Within DFT-HSE06, Lu3AlO6 (Cmc21) (+3.6% biaxial strain in the (100) plane) is found to have a calculated smallest direct gap of 5.686 eV, a strain-induced change in total energy of 31.86 meV per atom and an average of the two in-plane principal stresses (tension taken as positive) of 10.97 GPa.
CaNa2SiSe4 (I-42m) was studied in HSE12s, where its calculated smallest direct gap equals 3.472 eV.
Within rev-vdW-DF2, Ti2HfS6 (P-31m) is found to have a calculated smallest direct gap of 0.694 eV.
Within HSE06+D3(BJ), C38H40Cl6N6O2S2 (P-1) (under an applied pressure of 2 GPa) (remark: doubtful: the cell isn't fully relaxed) is found to have a calculated smallest direct gap of 1.123 eV.
C9H10N2 (P21) was studied in HISS, where its calculated smallest direct gap equals 5.577 eV and its hole effective mass (harmonic mean over directions) equals 2.934 m_e.
cubic potassium hexafluoroaluminate was studied in DFT-HSE06, where its calculated smallest direct gap equals 8.555 eV.
Within OFR2, Cs2TeAt6 (I4/mmm) is found to have a calculated smallest direct gap of 1.259 eV.
Within evGW0@PBEsol, hcp argon is found to have a calculated smallest direct gap of 13.82 eV. In experiments on Ar (fcc, Fm-3m), the band gap is 14.2 eV.
WMoNb2S6Se2 (P1) ((001) biaxial strain, ε = -2%) was studied in HSE06+D3(BJ) (remark: doubtful), where its calculated smallest direct gap equals 0.413 eV.
Within DD-RSH-CAM, rubidium lead bromide (RbPbBr3) (R-3c) is found to have a calculated smallest direct gap of 3.680 eV.
BeMg6Te7 (R3) was studied in r2SCAN-L, where its calculated smallest direct gap equals 3.025 eV.
Within DFT-HSE06, Hg2Mg2SSe3 (R3m) is found to have a calculated smallest direct gap of 0.906 eV.
Cd2Mg2SeTe3 (Amm2) was studied in r2SCANh, where its calculated smallest direct gap equals 2.210 eV and its median optical excitation energy equals 5.794 eV.
Mg2SiS4 (P-3m1) was studied in DD-RSH-CAM, where its calculated smallest direct gap equals 3.889 eV.
Rb2CsYF6 (Fm-3m) was studied in DFT-HSE06, where its calculated smallest direct gap equals 7.315 eV.
Sn4Pb4S2Te5Se (P2/m) was studied in DFT-r2SCAN, where its calculated smallest direct gap equals 0.219 eV.
Within DFT-HSE06, HfZr2TiO8 (I4/mmm) is found to have a calculated smallest direct gap of 3.253 eV and a median optical excitation energy of 9.187 eV.
B5PAs3Sb (R3m) ((0001) biaxial strain, ε = -1%) was studied in DFT-PBEsol, where its calculated smallest direct gap equals 1.595 eV.
Within PBEsol0, C3H6CrN2O6 (P21/m) ((001) biaxial strain, ε = -1.5%) is found to have a calculated smallest direct gap of 3.621 eV.
Within HSE03, HfOCl2 (R3m) (at 0.5 GPa) is found to have a calculated smallest direct gap of 4.050 eV.
BiScO4 (Cmmm) (under an applied pressure of 6 GPa) was studied in DFT-HSE06, where its calculated smallest direct gap equals 2.145 eV and its hole effective mass (harmonic mean over directions) equals 1.536 m_e.
CsRbBrI (P4/mmm) was studied in B3PW91, where its calculated smallest direct gap equals 5.445 eV.
Cu2MgSiS4 (I-42m) was studied in DFT-HSE06, where its calculated smallest direct gap equals 3.000 eV and its hole effective mass (harmonic mean over directions) equals 0.689 m_e. Experimentally, Cu2MgSiS4 (orthorhombic, Pmn21) has a band gap of 3.2 eV.
Within rVV10, AsSF (P21) is found to have a calculated smallest direct gap of 2.033 eV.
Hg2Pb5Se2Te5 (R3m) was studied in BEEF-vdW (remark: doubtful: the gap is so narrow that the bands may be crossed or inverted), where its calculated smallest direct gap equals 0.323 eV.
Rb2CdGeTe4 (I-42m) was studied in TPSSh, where its calculated smallest direct gap equals 1.505 eV.
Within r2SCAN0, Be3Cd5S7Te (Cm) (-3% [010] uniaxial strain, lateral dimensions fixed) is found to have a calculated smallest direct gap of 3.206 eV.
lithium tantalate (LiTaO3) (P4/mbm) was studied in AM05, where its calculated smallest direct gap equals 2.677 eV. Experiment gives LiTaO3 (R3c) a smallest direct gap of 4.9 eV (298 K).
Within r2SCAN+D3(BJ), C2HgN2Se2 (P21/c) (-3% uniaxial strain along [010]) is found to have a calculated smallest direct gap of 2.503 eV.
sodium antimony disulfide (NaSbS2) (C2/c) was studied in TASK (remark: doubtful: the result may owe much to the strain of another method's geometry), where its calculated smallest direct gap equals 1.251 eV. As measured, NaSbS2 (alloy, Fm-3m) has a smallest direct gap of 2.0 eV (film, optical absorption).
CdK2SiTe4 (I-42m) (+3% equibiaxial strain in (110), other strain components zero) was studied in DFT-PBEsol, where its calculated smallest direct gap equals 1.066 eV.
C10H2I2O2S2 (P21/c) (at 4.5 GPa) was studied in HSE12, where its calculated smallest direct gap equals 1.102 eV and its hole effective mass (harmonic mean over directions) equals 0.976 m_e.